Simulation summary

With DFT-HSE06, we obtain for Ca2Hf7O16 (R-3, rhombohedral) (temperature: 300) a phonon thermal conductivity in the direction of highest conductivity at 300 K from HSE06 Boltzmann transport calculations of 4.50 W/mK, a HSE06-BTE average κ_lat at 300 K with no isotope scattering of 4.43 W/mK, a HSE06-BTE ratio of four-phonon to total scattering for heat-conducting modes at T = 300 K of 4.6 %, a phonon MFP at 50% of cumulative κL at 300 K from the HSE06 Boltzmann transport equation of 37.2 nm, an a-axis lattice thermal conductivity at 300 K (BTE, HSE06) of 4.50 W/mK and a phononic thermal conductivity κph parallel to the crystallographic b axis at 300 K from the BTE at the HSE06 level of 4.50 W/mK.
With DFT-r2SCAN, we obtain for TlCu2Se3 (Cc) a κ-weighted median phonon MFP (r2SCAN, BTE, 300 K) of 170.9 nm and a r2SCAN BTE 4ph share of heat-carrying phonon scattering at T = 300 K of 13.4 %.
With DFT-r2SCAN, we obtain for AgSbS (Pnma) a λ (r2SCAN, 0.1 holes/atom) of 0.28, an ω_log (r2SCAN, 0.1 holes/atom) of 7.4 meV, a r2SCAN-based critical temperature for superconductivity in anisotropic theory under p-type doping of 0.1 holes per atom of 0.0 K and a superconducting Tc at 0.1 holes/atom (r2SCAN) of 0.0 K.
With DFT-r2SCAN, we obtain for Lu2O2(O2) (C2/m, monoclinic) an aa component of the lattice thermal conductivity tensor at 300 K (BTE with r2SCAN force constants) of 22.47 W/mK, a BTE-calculated b-direction phonon thermal conductivity κph at 300 K in r2SCAN of 21.74 W/mK, a κph ∥ c (300 K, BTE, r2SCAN) of 18.13 W/mK, a κ-weighted median phonon MFP (r2SCAN, BTE, 300 K) of 68.9 nm, an isotopically pure average lattice thermal conductivity at 300 K (r2SCAN, BTE) of 20.82 W/mK and a r2SCAN BTE 4ph share of heat-carrying phonon scattering at T = 300 K of 3.0 %.
Calculations on PrCu2Sn2 (P4/nmm) (wavelength: 500, thickness: 10) with r²SCAN, from the optical spectrum yield a Drude plasma frequency of 4.59 eV.
Calculations on MgNi4O8 (Imm2, orthorhombic) with r²SCAN+U yield a theoretical density of 4.88 g/cc and a formation energy ΔEcp relative to the most competing phases of 89 meV/atom.
With DFT-r2SCAN, we obtain for Ti6IrGa (Pm-3) a transport spin polarisation Pt (negative for minority spin) of 21 %, a ħω_p (minimum over directions) of 2.55 eV, a free-carrier plasma frequency along the direction where it is highest of 2.55 eV, a resistivity × mean free path (ρλ) of 20.7 10⁻¹⁶ Ω m², a ρ × λ (best axis) of 20.7 10⁻¹⁶ Ω m² and a ρλ along the worst axis of 20.7 10⁻¹⁶ Ω m².
Calculations on MgZn4S5 (P3m1, trigonal) with DFT-HSE06 yield an E_f of -1.1 eV atom⁻¹.
With isotropic Eliashberg theory in r²SCAN, we obtain for Pd2CuSi4 (R-3m, rhombohedral) a Tc (isotropic Migdal–Eliashberg) of 6.6 K.
With DFT-r2SCAN, we obtain for the (103) surface plane of Tb2Mg (I4/mmm, tetragonal) an E_vac − EF of 3.5 eV.
With DFT-r2SCAN, we obtain for the (100) surface plane of LiY2AlO (P4/mmm, tetragonal) a γ_surf of 1.2 J/m2.
With r²SCAN+rVV10, we obtain for the (121) surface of V5GaC2 (Immm) an E_vac − EF of 4.3 eV.
With DFT-r2SCAN, we obtain for PbZrO4 (P2/c) a theoretical Eg of 2.3 eV.
With r²SCAN+rVV10, we obtain for Be2TeS (I-42d, tetragonal) a phonon thermal conductivity κph in the direction where it is highest, from the Boltzmann equation with r2SCAN at 300 K of 35.41 W/mK.
Calculations on LiSbTeO6 (R3, rhombohedral) with DFT-r2SCAN yield a magnetization M of 0.0 Bohr magnetons per atom.
Calculations on Hg4Se3S (Pmn21) with DFT-r2SCAN yield a magnetization M of 0.0 Bohr magnetons per atom.
With DFT-r2SCAN, we obtain for Y6In3O2 (I4/mmm, tetragonal) a theoretical Eg of 0.0 eV.
Experimentally, LaScO3 (Pnma) has a refractive index of 2.15 (film, ellipsometry at 400 nm). Calculations on orthorhombic LaScO3 (Pnma) (gap: HSE06, wavelength: 589, thickness: 500) with an independent-particle absorption spectrum (r²SCAN, shifted to HSE06's gap) yield a theoretical absorption onset offset E_onset − Eg of 0.18 eV, a n at 589 nm of 2.08 and a birefringence at a wavelength of 589 nm of 0.037.
With DFT-r2SCAN, we obtain for the (120) surface plane of β-NaFeO2-type magnesium silicon nitride a γ_surf of 2.3 J/m2.
Calculations on Cu2GeSe4 (I-42m) with r²SCAN+rVV10 yield a bulk modulus of 45 GPa.
Calculations on huntite-type yttrium gallium borate (R32, rhombohedral) with r²SCANh yield an average volume per atom of 10 Å3/atom.
In the lab, MgS (Fm-3m) shows a volume of 17.61 Å³/atom (diffraction). With DFT-r2SCAN, we obtain for MgS (F-43m) an average volume per atom of 23 Å3/atom.
Calculations on NiSO4 (nickel(II) sulfate) (Cmcm, orthorhombic) (element: O, hole: whole) with HSE06, with a whole hole yield an energy of the first inflection in the oxygen K-edge XANES calculated with HSE06 of 532.7 eV, an O K-edge first-peak energy (HSE06) of 536.3 eV, an O 1s photoabsorption cross section at the lowest-energy peak (HSE06) of 1.967 Mb and an O K-edge XAS energy at maximum intensity, E_max (HSE06) of 536.3 eV.
Calculations on Mg30FeSnO32 (P4/mmm) with r²SCAN+U yield a theoretical Eg of 2.3 eV.